{"compound": "barium magnesium antimonide BaMg2Sb2", "space_group": "P-3m1, no. 164", "method": "HSE06", "computed minimum direct energy gap [eV]": 2.108}
{"compound": "InSb3Te6", "system": "sheet", "method": "HSE06", "remark": "doubtful", "computed minimum direct energy gap [eV]": 1.157}
{"compound": "Ga3Al2P3As2", "space_group": "Imm2", "method": "HSE06", "computed minimum direct energy gap [eV]": 2.225}
{"compound": "defect chalcopyrite mercury selenogallate", "space_group": "I-4, no. 82", "system": "+1.5% uniaxial strain along [001]", "method": "WC", "computed minimum direct energy gap [eV]": 0.878, "observed": "unstrained HgGa2Se4 (thiogallate, I-4): smallest direct gap = 1.95 eV (300 K, optical)"}
{"compound": "ordered Ga0.4Al0.6Sb", "space_group": "Imm2, no. 44", "system": "-2.25% biaxial strain in the (100) plane", "method": "HSE06@PBE", "computed minimum direct energy gap [eV]": 1.397}
{"compound": "lutetium orthoaluminate", "space_group": "Imma, no. 74", "system": "+3% shear strain between [100] and [010]", "method": "r2SCAN", "computed minimum direct energy gap [eV]": 5.237}
{"compound": "barium scandium niobium oxide Ba2ScNbO6", "space_group": "P4/mmm, no. 123", "method": "HSEsol", "computed minimum direct energy gap [eV]": 1.809}
{"compound": "LiBS2", "space_group": "P3m1", "method": "HSE06", "computed minimum direct energy gap [eV]": 2.280}
{"compound": "ordered WSe1.5S0.5", "system": "ultrathin sheet", "method": "HSE06@PBE", "computed minimum direct energy gap [eV]": 2.074}
{"compound": "SbScSeTe2", "system": "ultrathin sheet, -1% uniaxial strain along a shortest lattice vector", "method": "PBE", "computed minimum direct energy gap [eV]": 0.856}
{"compound": "ordered Mg0.5Zn0.5O", "space_group": "P4/mmm, no. 123", "system": "-3% uniaxial strain along [100]", "method": "GW (G₀W₀@PBE)", "computed minimum direct energy gap [eV]": 4.619, "observed": "Mg0.5Zn0.5O (alloy, P63mc): band gap = 4.5 eV (film)"}
{"compound": "Pb3ZrTi2O9", "space_group": "Cmmm", "system": "at 2.5 GPa", "method": "HSE06", "computed minimum direct energy gap [eV]": 3.308}